{"formula": "α-LiAlO2", "sg": "R-3m", "case": "+2.4% biaxial strain in the (0001) plane", "xc": "GGA-PBE", "V/N [Å3/atom]": 8.6, "experiment": "unstrained LiAlO2 (P41212): volume 10.43 Å³/atom (345 K, diffraction)"}
{"formula": "MgGeN2", "sg": "P21/c", "case": "+1% biaxial strain in the (010) plane", "xc": "GGA-PBE", "V/N [Å3/atom]": 13.1}
{"formula": "NbWO4", "sg": "Cmmm", "case": "biaxial ε_∥ = +2%, (001) plane", "xc": "GGA-PBE", "a-axis lattice constant [Å]": 7.177, "b-axis length [Å]": 7.237, "cell parameter along the c axis [Å]": 2.757, "volumetric mass density [g cm⁻³]": 7.902, "⟨d_NN⟩ [Å]": 2.031, "shortest Nb nearest-neighbour distance [Å]": 2.093}
{"formula": "Bi2Sb2SeTe5", "case": "two-dimensional crystal", "xc": "GGA-PBEsol", "electron effective mass m* [m_e]": 0.09}
{"formula": "In3AlO6", "sg": "R3", "case": "-2.4% [0001] uniaxial strain", "xc": "HSE06@PBE", "calculated energy band gap [eV]": 3.14}
{"formula": "rock salt zinc sulfide", "sg": "Fm-3m", "xc": "GGA-PBEsol", "relative energy vs. the P63mc polymorph [meV atom⁻¹]": 268.7}
{"formula": "WMoS3Se", "case": "two-dimensional crystal", "xc": "GGA-PBEsol", "a-axis lattice constant [Å]": 3.177, "b-axis length [Å]": 5.495, "⟨d_NN⟩ [Å]": 2.412, "thickness t measured between outermost atomic centres [Å]": 3.278}
{"formula": "GaAlAs2", "sg": "P3m1", "xc": "GFN1-xTB (tight binding)", "softest optical mode frequency at q = 0 (negative if unstable) [cm^-1]": 43.32}
{"formula": "Y3Fe3Ga8", "sg": "Immm", "xc": "GGA-PBE", "magnetic moment [μB per atom]": 0.00}
{"formula": "Li2SnWO6", "sg": "P4/m", "case": "P = 2.5 GPa", "xc": "LAK", "remark": "doubtful", "harmonic mean of the directional hole effective masses [m_e]": 1.661}
{"formula": "NiSi3P4", "sg": "I-42m", "case": "+4.5% uniaxial strain along [110], other dimensions held", "xc": "revPBE", "remark": "doubtful: the gap is so narrow that the bands may be crossed or inverted", "calculated E_g^dir [eV]": 0.186}
{"formula": "Ni2Au2In3Sn3", "sg": "P3m1", "case": "biaxial ε_∥ = +0.8%, (10-10) plane", "xc": "GGA-PBEsol", "V/N [Å3/atom]": 20.7}
{"formula": "Ta4Nb2N3", "sg": "C2/m", "xc": "GGA-PBEsol", "ΔE_f [eV/atom]": -1.09}
{"formula": "SrZn2Sb2", "sg": "P-3m1", "xc": "RPBE+SOC", "V/N [Å3/atom]": 29.0, "experiment": "volume 27.06 Å³/atom (diffraction)"}
{"formula": "KSbS2", "sg": "R-3m", "xc": "MACE-MPA-0+D3(BJ) (machine-learned potential)", "V/N [Å3/atom]": 25.8}
{"formula": "anti-CdCl2-type cesium oxide", "case": "P = 4 GPa", "xc": "r²SCAN", "electron effective mass m* [m_e]": 0.35}
{"formula": "TaWMo2S8", "sg": "Pmm2", "case": "+1.6% [001] uniaxial strain", "xc": "GFN1-xTB (tight binding)", "density of electronic states g(E) within roughly 0.4 eV on either side of the Fermi level [states/eV per atom]": 0.306, "energy difference ΔE with respect to the unstrained lattice [meV atom⁻¹]": 2.141, "axial stress under uniaxial loading (tensile positive) [GPa]": 2.460}
{"formula": "TaBi2SbO10", "sg": "P4mm", "xc": "PET-OMat-S (machine-learned potential)", "V/N [Å3/atom]": 21.5}
{"formula": "CdZn5S5Se", "sg": "P3m1", "xc": "PBE+D3", "softest optical mode frequency at q = 0 (negative if unstable) [cm^-1]": 31.28}
{"formula": "Ni21Ga2B6", "sg": "Fm-3m", "xc": "GGA-PBE", "largest on-site spin moment [Bohr magnetons]": 0.000}
{"formula": "Li2TaNbO6", "sg": "C2", "xc": "MACE-MPA-0 (machine-learned potential)", "remark": "without LO-TO splitting", "highest optical phonon frequency at Γ [cm^-1]": 725}
{"formula": "MgCdO2", "sg": "P4/nmm", "xc": "mBJ", "electron effective mass m* [m_e]": 0.37}
{"formula": "yttrium orthoaluminate", "sg": "I4/mcm", "xc": "PBEsol+D3(BJ)-ATM", "remark": "doubtful", "harmonic mean of the directional hole effective masses [m_e]": 0.969}
{"formula": "MnFe2PdNi8", "sg": "Pmmm", "xc": "DFT-LDA", "a-axis lattice constant [Å]": 3.499, "b-axis length [Å]": 3.503, "cell parameter along the c axis [Å]": 10.49, "volumetric mass density [g cm⁻³]": 9.592, "⟨d_NN⟩ [Å]": 2.436}
{"formula": "La2NiZnO6", "sg": "R-3", "case": "+1.5% [0001] uniaxial strain", "xc": "MACE-MPA-0 (machine-learned potential)", "V/N [Å3/atom]": 12.0}
{"formula": "Ga2Al3BN6", "sg": "Cm", "xc": "GGA-PBE", "V/N [Å3/atom]": 10.2}
{"formula": "In2PAs", "sg": "P-4m2", "xc": "r²SCAN", "V/N [Å3/atom]": 27.1}
{"formula": "Mn2CoPtNi4", "sg": "Pmm2", "xc": "GGA-PBE", "magnetic moment [μB per atom]": 1.13}
{"formula": "Ti3C2Ge", "sg": "P63/mmc", "case": "-1.5% biaxial strain in the (0001) plane", "xc": "GGA-PBEsol", "out-of-plane strain normal to (0001) [%]": 0.864}
{"formula": "tin monoxide", "sg": "Cmce", "case": "initial space group Cmce", "xc": "r2SCAN+D3(BJ)", "a-axis lattice constant [Å]": 4.504, "b-axis length [Å]": 5.198, "cell parameter along the c axis [Å]": 12.17, "volumetric mass density [g cm⁻³]": 6.283, "⟨d_NN⟩ [Å]": 2.136, "minimum distance from Sn to any other atom [Å]": 2.136, "experiment": "SnO (cubic or tetragonal): density 6.446 g/cm³"}
{"formula": "LiYS2", "sg": "R-3m", "xc": "GGA-PBEsol", "V/N [Å3/atom]": 19.6}
{"formula": "L12 TiPd3", "xc": "GGA-PBEsol", "ΔE_f [eV/atom]": -0.67, "experiment": "TiPd3 (P63/mmc): formation enthalpy -260 kJ/mol (powder, direct synthesis calorimetry)"}